Crystal  Space group  Case  observed  Method  Remark  Result
rock-salt RbBr  Fm-3m  -  volume = 40.65 Å³/atom (diffraction)  MACE-MPA-0 (machine-learned potential)  -  volume 42.8 Å³/atom
Ga3PSb2  Imm2  (010) surface, 19.0 Å film  -  DFT (PBE)  -  electron affinity 4.27 eV
ordered Hf0.5Zr0.5N  I41/amd  Va_N (q = 0), 32-atom cell, from the pure elements  -  DFT (PBEsol)  -  defect formation energy 3.53 eV
TaWTe4  P-6m2  neutral W interstitial, 24-atom cell, from the pure elements  -  optB88-vdW  doubtful: it includes the strain energy of another functional's geometry  defect formation energy 2.78 eV
GeS  R3m  (11-20) surface, 9.4 Å film  GeS (orthorhombic (GeS-type, Pnma)): ionisation energy = 5.7 eV (photoemission)  DFT (PBEsol)  -  ionization energy 4.69 eV
PtNiZn2  Pmmm  (110) surface, 8.6 Å film  -  PET-OMat-S (machine-learned potential)  -  surface energy 1.28 J/m2
YInO3  Pm  -  YInO3 (P63cm): band gap = 3.8 eV (powder, diffuse reflectance edge)  revPBE  -  calculated band gap 2.13 eV
CoCu2  -  (001) film, about 11 Å thick  -  r2SCAN meta-GGA  -  work function 4.42 eV
Mn  P4132  -  Mn (I-43m): volume = 12.21 Å³/atom (298 K, diffraction)  CHGNet 0.3.0 (machine-learned potential)  -  volume 11.0 Å³/atom
MgZnO2  Cm  La substituting for Mg (site 2 of 3), 1 in 6  -  DFT (PBEsol)  -  lattice constant a 17.10 Å; lattice constant b 3.348 Å; lattice constant c 5.302 Å; mean distance from the doped site to its 4 nearest neighbours 2.253 Å; change in volume per atom 6.632 %
NbWSTe3  P3m1  As_Te (site 3 of 3), 1 in 12  -  r2SCAN+rVV10  -  lattice constant a 3.483 Å; lattice constant c 13.72 Å; mean distance from the doped site to its 3 nearest neighbours 2.547 Å; change in volume per atom -1.394 %
TiZrCN(110) surface  P4/mmm  6.7 Å film  -  DFT-LDA  -  density of states within about 0.2 eV of the Fermi level 0.307 states/eV per atom
GeSe2  P-3m1  Va_Se (q = 0), 27-atom cell, Se-rich  -  DFT (PBE)  doubtful: it includes the strain energy of another functional's geometry  defect formation energy 0.07 eV
MnPSe3  R-3  sheet, 1 layer  -  DFT-LDA  not the ground state  density of states within about 0.2 eV of the Fermi level 0.405 states/eV per atom; spin polarisation near the Fermi level 62.81 %; largest spin moment on one atom 4.290 μB
Si2CGe(11-20) surface  R3m  7.1 Å film  -  PBEsol+D3(BJ)  -  density of states within about 0.2 eV of the Fermi level 0.212 states/eV per atom
ordered Mo0.75W0.25Se0.5Te1.5  -  sheet  -  r2SCAN meta-GGA  doubtful  ionization energy 4.64 eV
ordered Ca0.25Sr0.75  Pm-3m  -  -  DFT (PBE)  -  lattice constant a 5.906 Å; density 2.442 g/cm³; mean distance to the nearest neighbour 4.176 Å; shortest distance between two atoms 4.176 Å
CSi3(11-20) surface  P3m1  8.4 Å film  -  r2SCAN meta-GGA  -  electron affinity 4.52 eV
Pt6Ge2Si  P-6  -  -  r2SCAN meta-GGA  -  density of states within about 0.4 eV of the Fermi level 0.198 states/eV per atom
MgGeO3 ilmenite(0001) surface  -  4.6 Å film  -  PBE+rVV10L  -  ionization energy 5.04 eV
TiIrO4  Cmmm  (010) surface, 9.8 Å film  -  DFT (PBE)  -  mean distance to the nearest neighbour 1.946 Å; distance between the film's outermost nuclei 9.072 Å; shortest distance between two atoms 1.829 Å
ordered Ge0.5Si2.5N4  Pm  S_N (site 3 of 8), 1 in 16  -  DFT (PBEsol)  -  calculated widest gap near the Fermi level 1.897 eV; calculated gap between filled and empty levels 0.470 eV
Hf2CO(10-10) surface  R-3m  5.6 Å film  -  DFT-LDA  doubtful: it includes the strain energy of another functional's geometry  surface energy 2.93 J/m2
NiSi2  -  (111) film, about 9 Å thick, with Pt for the outermost Si  -  DFT (PBE)  -  density of states within about 0.2 eV of the Fermi level 0.440 states/eV per atom
costibite CoSbS(100) surface  Pmn21  9.0 Å film  -  DFT-LDA  doubtful: it includes the strain energy of another functional's geometry  surface energy 1.38 J/m2
ordered AlP0.5As0.5  R3m  -  -  DFT (PBEsol)  -  lowest optical phonon at the zone centre (negative if imaginary) 85.15 cm⁻¹; mean electronic relative permittivity 8.897; long-wavelength refractive index (mean over directions) 2.983; birefringence (extraordinary less ordinary index) 0.000
normal spinel Zn2SnO4  -  Va_Sn (q = 0), 28-atom cell, from the pure elements  -  PBE+D3  doubtful: it includes the strain energy of another functional's geometry  defect formation energy 9.00 eV
Li2CoTiO4  C2/m  (010) surface, 7.4 Å film  -  r2SCAN meta-GGA  doubtful: it includes the strain energy of another functional's geometry  surface energy 1.69 J/m2
HfPdSi  Pnma  Pd_Hf (q = 0), 24-atom cell, from the pure elements  -  DFT (PBE)  -  defect formation energy 1.93 eV
YNi2Rh3  Cmmm  -  -  DFT (PBEsol)  -  energy of formation -0.28 eV/atom
HfTi2N3  P-3m1  -  -  r2SCAN+rVV10+SOC  -  density of states within about 0.4 eV of the Fermi level 0.358 states/eV per atom
Cd4Te3S  P-43m  -  -  DFT (PBEsol)  -  hole mass (harmonic mean over directions) 0.142 m_e